formula, symmetry, case, theory, remark, net magnetization [μ_B/atom], measured
Mg4VO5, I4/m, moments aligned in the same direction, HSE, -, 0.30, -
Ba3FeTa2O9, P-3m1, under biaxial strain of -3% in the (0001) plane, HSE, -, 0.27, -
LuFeNO, P4/mmm, moments aligned in the same direction, GGA-PBEsol, -, 0.96, -
Rb3NiO2, P42/mnm, "+2.25% strain along the [110] axis, no transverse cell relaxation", GGA-PBEsol, -, 0.17, -
cesium hexafluorouranate(V), R-3, -, LDA+U, -, 0.12, -
USSe, Pnma, "+1.5% strain along the [100] axis, no transverse cell relaxation", GGA-PBEsol, -, 0.66, unstrained USSe (Pnma): saturation moment per atom 0.5 μB (magnetisation)
NbMo2Se4Te2, P3m1, -, TM, -, 0.08, -
C10H24Cu2N4O8, P-1, -, HISS, not the ground state, 0.04, -
Zr2FeAl3, P63/mmc, -, r²SCAN, not the ground state; doubtful, 0.24, -
NbVTi2O8, C222, -, GGA-PBEsol, -, 0.16, -
Ba4TiRuO8, Cmmm, -0.5% uniaxial strain along [010], HSE, -, 0.14, -
Sn2NiF6, P-3, "AFM, alternating (0001) planes", HSE, -, 0.00, -
CrNiGe, P63/mmc, -, GGA-PBEsol, not the ground state, 0.62, -
FeBiO4, I41/a, -, vdW-DF-cx, -, 0.50, -
Fe2GaC, P-6m2, "biaxially strained by -3% in the (10-10) plane, cell otherwise fixed", HSE, -, 0.00, -
B19 TiAu, -, "+1.5% strain along the [010] axis, no transverse cell relaxation", GGA-PBEsol, -, 0.29, -
Mn3NbZn8, P3m1, at 10 GPa, GGA-PBEsol, -, 0.55, -
cobalt niobate, P42/mnm, -, HSE, -, 0.33, -
MnAlSn, P4/nmm, moments aligned in the same direction, WC, -, 0.62, -
CoNiPd2, P-6m2, -, r²SCAN+rVV10, -, 0.84, -
BiMnO3, C2/c, spins ferromagnetic, AM05, -, 0.80, "BiMnO3 (monoclinic distorted perovskite, C2/c): saturation moment per atom 0.72 μB (ceramic, 5 K, magnetometry)"
PuGa, I4/mmm, -, r²SCAN, doubtful: it relaxed to a cell whose proportions differ from the given one's by over 8%, 2.71, -
C16H28CuN2O2, C2/c, under biaxial strain of -2.25% in the (100) plane, r²SCAN+D3(BJ), -, 0.02, -
TaCo4Ge5, P4/mmm, -, r²SCAN+rVV10, -, 0.35, -